Computed values

According to DFT (PBEsol), tetragonal Ce1 In5 Rh1 in P4/mmm, tetragonal (biaxially strained by -1.2% in the (001) plane) has an electronic density of states near the Fermi level (within about 0.2 eV) of 1.010 states/eV per atom, a spin polarization near the Fermi level of 45.69 % and a max. atomic spin moment ms of 0.631 μ_B. Experimentally, unstrained Ce1 In5 Rh1 (tetragonal HoCoGa5-type, P4/mmm) has an ordered moment of 0.59 μB (single crystal, for Ce, neutron diffraction refinement).
According to vdW-DF-C09, MoSi2-type Hf2Cu in I4/mmm has an electronic density of states near the Fermi level (within about 0.2 eV) of 0.518 states/eV per atom and an average Fermi velocity of 4.078 10⁵ m/s.
At the DFT (r2SCAN) level, tetragonal Cs1 Cu1 N2 V1 in P-4m2, tetragonal (keeping the RbCuVN2 lattice) shows an electronic density of states near the Fermi level (within about 0.2 eV) of 0.305 states/eV per atom and a spin polarization near the Fermi level of 87.20 %.
At the DFT (PBE) level, hexagonal Mg2 Pb1 Si1 in P6_3/mmc, hexagonal shows an electronic density of states near the Fermi level (within about 0.2 eV) of 0.516 states/eV per atom.
According to DFT (r2SCAN), orthorhombic Ga2 Lu1 Pd1 in Cmmm, orthorhombic has an electronic density of states near the Fermi level (within about 0.2 eV) of 0.468 states/eV per atom.
At the PBE+D3 level, an atomically thin sheet of I2 La1 (isotropic in-plane strain of +3.2%) shows an electronic density of states near the Fermi level (within about 0.2 eV) of 0.479 states/eV per atom, a strain energy of 20.32 meV/atom and an average in-plane stress σ2D (+ tensile, − compressive) of 1.879 N/m.
According to MS2, PdNiGeSi in Pm has an electronic density of states near the Fermi level (within about 0.2 eV) of 0.258 states/eV per atom.
At the DFT (PBE) level, face-centered cubic Ru shows an electronic density of states near the Fermi level (within about 0.2 eV) of 1.105 states/eV per atom, an average Fermi velocity of 6.673 10⁵ m/s, a G_VRH of 190.1 GPa, a Young's modulus (Voigt–Reuss–Hill average) of 472.9 GPa, a second-order elastic constant C11 of 476.2 GPa and a second-order elastic constant C12 of 223.8 GPa. Experimentally, Ru (P63/mmc) has a shear modulus of 172 GPa. Experimentally, Ru (hcp, P63/mmc) has a Young's modulus of 413.8 GPa.
At the DFT (PBEsol) level, W4Mo3 in Fmm2 (-1.5% biaxial strain in the (001) plane) shows an electronic density of states near the Fermi level (within about 0.2 eV) of 0.539 states/eV per atom, a strain energy of 11.96 meV/atom and a mean in-plane stress (negative in compression) of -8.399 GPa.
At the DFT (PBE) level, cubic Fe3 Sb1 in Pm-3m, cubic shows an electronic density of states near the Fermi level (within about 0.2 eV) of 0.861 states/eV per atom, an average Fermi velocity of 3.204 10⁵ m/s, a spin polarization near the Fermi level of -40.66 % and a max. atomic spin moment ms of 2.501 μ_B.
At the DFT (PBE) level, cubic Bi1 O6 Pb2 Ti1 in Fm-3m, cubic (under 4 GPa) shows an electronic density of states near the Fermi level (within about 0.2 eV) of 0.201 states/eV per atom.
According to DFT (PBEsol), rhombohedral Au1 Ga1 I1 N1 in R3m, rhombohedral has an electronic density of states near the Fermi level (within about 0.2 eV) of 0.342 states/eV per atom.
According to DFT (PBEsol), a sheet of Fe2SbPSe6 (+1.5% biaxial strain in its plane) has an electronic density of states near the Fermi level (within about 0.2 eV) of 0.831 states/eV per atom, a spin polarization near the Fermi level of -74.82 %, a max. atomic spin moment ms of 0.781 μ_B, a strain energy of 4.503 meV/atom and an average in-plane stress σ2D (+ tensile, − compressive) of 1.415 N/m.
According to DFT (r2SCAN), an atomically thin sheet of Mo1 Te2 (remark: doubtful) has an electronic density of states near the Fermi level (within about 0.2 eV) of 0.155 states/eV per atom.
At the DFT-LDA level, orthorhombic Ag1 Cu1 Mg1 in Imma, orthorhombic shows an electronic density of states near the Fermi level (within about 0.2 eV) of 0.383 states/eV per atom.
According to WC, monoclinic As1 N1 Nb2 O1 in P2/m, monoclinic (under 2 GPa) has an electronic density of states near the Fermi level (within about 0.2 eV) of 0.528 states/eV per atom.